Calculated properties

We ran hybrid DFT (HSE06) on NaAg3TiS4 (space group P-43m) and found that its theoretical bandgap energy is 2.43 eV. When MgCdS₂ (space group R3̄m, No. 166) is calculated with DFT (r2SCAN), the theoretical bandgap energy is 1.61 eV. When LiNbO2 (space group P63/mmc) (-3% uniaxial strain along [11-20]) is calculated with r2SCANh, the theoretical bandgap energy is 2.19 eV. We ran SCAN on Rb₂YScSeS₃ (space group Pm, No. 6) and found that its theoretical bandgap energy is 2.24 eV. We ran r2SCAN+rVV10 on PdSiS₃ (space group C2/m, No. 12) (-2.25% [010] uniaxial strain) and found that its theoretical bandgap energy is 1.35 eV. We ran DFT-PBEsol on TiNbC₂ (space group P6̄m2, No. 187) and found that its theoretical bandgap energy is 0.00 eV. When Sc₃S₂ (space group R3̄m, No. 166) (uniaxial strain ∥ [0001]: +2.4%, transverse dimensions constant) is calculated with hybrid DFT (HSE06), the theoretical bandgap energy is 0.00 eV. When r-BN (at p = 2 GPa) is calculated with GAM, the theoretical bandgap energy is 4.40 eV. As measured, BN (3-layer polytype, R3m) at ambient pressure has an optical gap of 5.95 eV (8 K, micro-photoluminescence). When Pd₆In₃Ti₂Ga (space group Cmmm, No. 65) is calculated with SOGGA11, the theoretical bandgap energy is 0.00 eV. We ran hybrid DFT (HSE06) on CaCuAs (space group P6₃/mmc, No. 194) (remark: doubtful) and found that its theoretical bandgap energy is 0.63 eV. We ran B1WC on Lu₂CrO₆ (space group I4̄2m, No. 121) and found that its theoretical bandgap energy is 3.64 eV. We ran hybrid DFT (HSE06) on MgZn₂O₃ (space group P3m1, No. 156) (at p = 15 GPa) and found that its theoretical bandgap energy is 3.21 eV. When MgZn2O3 (alloy, P63mc) is measured, the band gap is 3.99 eV (film, optical transmission). We ran PBE0 on monoclinic HfO₂ (-2.4% [100] uniaxial strain) and found that its theoretical bandgap energy is 6.50 eV. As measured, unstrained HfO2 (monoclinic, P21/c) has a band gap of 5.7 eV. When NaBiHf2O6 (space group Imm2) (+2% uniaxial strain along [001]) is calculated with DFT (r2SCAN), the theoretical bandgap energy is 3.61 eV. We ran hybrid DFT (HSE06) on Ti₂RhPtGa₂ (space group P6̄m2, No. 187) ((0001) in-plane biaxial strain of +0.8%) and found that its theoretical bandgap energy is 0.00 eV. We ran hybrid DFT (HSE06) on LaRhSi₃ (space group I4mm, No. 107) and found that its theoretical bandgap energy is 0.00 eV. Measurements on LaRhSi3 (I4mm) find a band gap of 0 eV (tI10 (BaNiSn3 type), a metal, no gap). When Ta2Ru (space group I4/mmm) is calculated with WC, the theoretical bandgap energy is 0.00 eV. When GeS (space group P2₁/m, No. 11) is calculated with vdW-DF3-opt2 (remark: doubtful: the cells may differ in a second way, such as a distortion that only some of them made, so their differences needn't come from the stated change), the theoretical bandgap energy is 0.00 eV. In the lab, GeS (orthorhombic, Pnma) shows a band gap of 1.65 eV (direct). When CuC₂N₂Te₂ (space group P1̄, No. 2) is calculated with HSE06+D3(BJ), the theoretical bandgap energy is 0.00 eV. When Na₂GeBr₄ (space group Cmmm, No. 65) (keeping the Na₂SnBr₄ lattice) is calculated with HISS+SOC, the theoretical bandgap energy is 3.68 eV. We ran hybrid DFT (HSE06) on RbSrCaO₆I (space group R3, No. 146) (at p = 2.5 GPa) and found that its theoretical bandgap energy is 4.84 eV. We ran hybrid DFT (HSE06) on La₂W₄SiGe₃C₂ (space group I4mm, No. 107) (uniaxial strain ∥ [110]: +1.6%, transverse dimensions constant) and found that its theoretical bandgap energy is 0.00 eV. When KNCO (space group R3m) is calculated with DFT (r2SCAN), the theoretical bandgap energy is 4.88 eV. When tetragonal SrWO₄ is calculated with TASK, the theoretical bandgap energy is 5.40 eV.